{"formula": "Sr2ZrSe4", "sg": "P-62m", "xc": "r²SCAN", "volume [Å³/atom]": 27.6}
{"formula": "triclinic Sr₃LaWN₅", "sg": "P1, No. 1", "xc": "r²SCAN", "volume [Å³/atom]": 16.8}
{"formula": "orthorhombic DyMn₃Co₂", "sg": "Cmmm, No. 65", "xc": "r²SCAN", "volume [Å³/atom]": 15.4}
{"formula": "monoclinic Bi₃GaTe₆", "sg": "P2₁/c, No. 14", "xc": "r²SCAN", "volume [Å³/atom]": 36.3}
{"formula": "CoMnO3(OH)", "sg": "Pc", "xc": "r²SCAN+rVV10", "volume [Å³/atom]": 7.8}
{"formula": "W3Pb", "sg": "Pmmn", "xc": "r²SCAN", "volume [Å³/atom]": 19.7}
{"formula": "hexagonal MnAuGa", "sg": "P6₃/mmc, No. 194", "xc": "r²SCAN", "volume [Å³/atom]": 16.3}
{"formula": "triclinic ZnSnWSe₅", "sg": "P1, No. 1", "xc": "r²SCAN+rVV10", "volume [Å³/atom]": 23.9}
{"formula": "dhcp La", "sg": "P63/mmc", "xc": "r²SCAN", "volume [Å³/atom]": 37.3, "experimental value": "volume = 37.42 Å³/atom (diffraction)"}
{"formula": "tetragonal InVO₄", "sg": "I4₁/a, No. 88", "xc": "GGA-PBEsol", "volume [Å³/atom]": 10.9, "experimental value": "InVO4 (Cmcm): volume = 13.53 Å³/atom (diffraction)"}
{"formula": "tetragonal Pt₄O₅", "sg": "P4₂/m, No. 84", "xc": "r²SCAN", "volume [Å³/atom]": 12.6}
{"formula": "orthorhombic Nb₂MnB₄", "sg": "Immm, No. 71", "xc": "r²SCAN", "volume [Å³/atom]": 10.1}
{"formula": "cubic Cs₂BaSi₄", "sg": "P2₁3, No. 198", "case": "no spin", "xc": "r²SCAN", "volume [Å³/atom]": 35.8}
{"formula": "tetragonal Ba₃Gd₂O₇", "sg": "I4/mmm, No. 139", "xc": "r²SCAN", "volume [Å³/atom]": 17.8}
{"formula": "orthorhombic Li₆Fe₅CoAs₆", "sg": "C222, No. 21", "xc": "r²SCAN", "volume [Å³/atom]": 15.5}
{"formula": "NaZnBi6", "sg": "R3m", "xc": "r²SCAN", "volume [Å³/atom]": 33.2}
{"formula": "hexagonal Fe₆SiAs₂", "sg": "P6̄2m, No. 189", "xc": "r²SCAN", "volume [Å³/atom]": 12.6}
{"formula": "triclinic IrMo₃O₁₂", "sg": "P1, No. 1", "xc": "r²SCAN+U", "volume [Å³/atom]": 13.0}
{"formula": "LuIn3O6", "sg": "P21/c", "case": "no spin", "xc": "r²SCAN", "volume [Å³/atom]": 12.8}
{"formula": "WRe2Os2C2", "sg": "P63/mmc", "xc": "r²SCAN", "volume [Å³/atom]": 11.9}
{"formula": "Ga2Ge3Bi5", "sg": "P1", "xc": "r²SCAN+rVV10", "volume [Å³/atom]": 28.8}
{"formula": "tetragonal CrNbVO₆", "sg": "P4₂nm, No. 102", "xc": "r²SCAN+U", "volume [Å³/atom]": 10.5}
{"formula": "orthorhombic Bi₂MnSnS₆", "sg": "Pmn2₁, No. 31", "xc": "r²SCAN+rVV10", "volume [Å³/atom]": 23.0}
{"formula": "ReBrCl3", "sg": "Pbca", "xc": "r²SCAN+rVV10", "volume [Å³/atom]": 25.6}